With PBEsol, we obtain for cubic BiPbHf<sub>6</sub> in Pm-3, No. 200 a ρ<sub>calc</sub> of 14.25 g/cm3 and a total density of states (TDOS) at E<sub>F</sub> of 1.29 per eV per atom.

With r2SCAN, we obtain for monoclinic Rh<sub>2</sub>PtSrO<sub>6</sub> in C2/m, No. 12 a ρ<sub>calc</sub> of 6.94 g/cm3, an energy relative to competing phases of 26 meV atom⁻¹ and a cohesive energy of the solid of 4.88 eV atom⁻¹.

Calculations on KHfSeS in P21/m with r2SCAN+rVV10 yield a magnetic moment of 0.00 μB per atom.

Calculations on orthorhombic Zr<sub>2</sub>HCl<sub>6</sub> in Amm2, No. 38 with r2SCAN yield a ratio of the largest to the intermediate plasma frequency (r2SCAN) of 11.3.

With PET-MAD, anharmonic (SCPH), on a structure that the potential relaxed and DFT didn't, we obtain for chalcopyrite SnBeAs<sub>2</sub> in I-42d, No. 122 (temperature: 300) a static frequency of the softest supercell mode at 300 K from SCPH with an MLIP of 44 cm^-1, a static-limit frequency of the lowest-lying mode that doubles the unit cell, from SCPH at 300 K with a machine-learned force field of 60 cm^-1, a static SCPH frequency of the lowest zone-center optical mode (when polar) at 300 K using an MLIP of 87 cm^-1, a degree of anharmonicity σ at 300 K from SCPH with a machine-learning potential of 0.19, a vibrational free energy at 300 K from SCPH with a machine-learned potential of -0.9 meV atom⁻¹ and an onset temperature of phonon stability (SCPH, ML potential) of 0.0 K.

With HSE06, we obtain for tetragonal SnCdNa<sub>2</sub>Te<sub>4</sub> in I-42m, No. 121 a theoretical band-gap energy of 1.01 eV.

With isotropic Eliashberg theory in PBEsol, we obtain for tetragonal Au<sub>2</sub>Pd in I4/mmm, No. 139 an isotropic Eliashberg T<sub>c</sub> of 0.0 K.

With r2SCAN+rVV10, we obtain for monoclinic Sn<sub>2</sub>GaRbO<sub>6</sub> in C2/m, No. 12 a formation energy per atom of -1.98 eV atom⁻¹.

In the lab, Ca3GeO (Pnma) shows a volume of 21.12 Å³/atom (diffraction). Calculations on Ca3GeO in Pnma with self-consistent phonons (a learned potential corrected by r2SCAN, on DFT's structure as the potential relaxed it when warm) yield a SCPH volume V at T = 300 K with an interatomic potential corrected to the r2SCAN level of 21.16 Å3/atom and an anharmonicity measure σ at 300 K from SCPH with an r2SCAN-corrected potential of 0.22.

With r2SCAN, we obtain for ThPd4Ge12 in Im-3 a ρ<sub>calc</sub> of 7.93 g/cm3, a cohesive energy of the solid of 4.30 eV atom⁻¹ and a total density of states (TDOS) at E<sub>F</sub> of 0.369 per eV per atom.

With r2SCAN+rVV10, we obtain for trigonal AuBaLi<sub>8</sub> in P-3m1, No. 164 a theoretical band-gap energy of 0.00 eV.

Calculations on monoclinic KBr<sub>2</sub>Cl in C2/m, No. 12 with r2SCAN+rVV10, harmonic yield a r2SCAN wavenumber of the lowest Γ-point optical phonon (negative when imaginary) of 26 cm^-1, a highest zone-centre mode frequency from r²SCAN, neglecting LO–TO splitting of 246 cm^-1, a r2SCAN frequency of the softest cell-doubling mode (imaginary shown as negative) of 16 cm^-1, a r²SCAN minimum phonon frequency (negative if imaginary, otherwise set to 0) of 0 cm^-1, a highest lattice vibrational frequency from the r2SCAN meta-GGA of 257 cm^-1 and an average phonon frequency (r2SCAN) of 106 cm^-1.

With phonons alone in PBEsol, with the spins held in order, at 300 K, we obtain for cubic RhFe<sub>3</sub> in Fm-3m, No. 225 an intrinsic (phonon-limited) resistivity ρ at 300 K of 7.36 μΩ-cm and a mean free path of conduction electrons at 300 K limited by lattice vibrations alone of 19.9 nm.

With r2SCAN, we obtain for tetragonal ZrRb<sub>2</sub>SCl<sub>4</sub> in P4/mmm, No. 123 a ρ<sub>calc</sub> of 2.80 g/cm3 and a cohesive energy of the solid of 4.07 eV atom⁻¹.

Calculations on ZnNi(CN)4 in P42/mcm with HSE06 yield a theoretical lowest direct bandgap of 5.37 eV.

With r2SCAN+D4, we obtain for trigonal Mo<sub>2</sub>TeO<sub>8</sub> in P-3m1, No. 164 a ρ<sub>calc</sub> of 4.22 g/cm3 and an energy relative to competing phases of 117 meV atom⁻¹.

Calculations on PbSiTeO6 in P312 with a calculation of effective masses (r2SCAN on HSE06's structure, without spin-orbit coupling) yield a splitting between the spin-up and spin-down valence band maxima of 0.00 eV.

With G₀W₀@r2SCAN, we obtain for monoclinic In<sub>2</sub>Se<sub>2</sub>S in Cc, No. 9 (start: r²SCAN) a smallest vertical quasi-particle gap at the G₀W₀ level with an r²SCAN reference of 2.20 eV and a smallest vertical gap minus band gap by single-shot GW on r2SCAN orbitals of 0.00 eV.

With r2SCAN+D4, we obtain for tetragonal Cd<sub>2</sub>SeCl<sub>2</sub> in I-4m2, No. 119 a theoretical lowest direct bandgap of 2.12 eV.

With r2SCAN+rVV10, we obtain for tetragonal AcLiCl<sub>4</sub> in I4<sub>1</sub>/a, No. 88 a formation energy per atom of -2.65 eV atom⁻¹.

Calculations on TeSeO4 in Ima2 with r2SCAN+rVV10 yield a magnetic moment of 0.00 μB per atom.

With r2SCAN with spin-orbit coupling, we obtain for rock-salt stannous sulfide in Fm-3m, No. 225 an E<sub>inv</sub> (r2SCAN, negative for inverted bands) of -0.64 eV.

Calculations on Na2MgSiS4 in C2 with r2SCAN yield a ρ<sub>calc</sub> of 2.08 g/cm3, an energy relative to competing phases of 25 meV atom⁻¹ and a cohesive energy of the solid of 3.83 eV atom⁻¹.

When SeO2 (P42/mbc) is measured, the formation enthalpy is -53.9 kcal/mol (298 K). With r2SCAN+rVV10, we obtain for orthorhombic selenious anhydride in Pbcm, No. 57 a formation energy per atom of -0.72 eV atom⁻¹.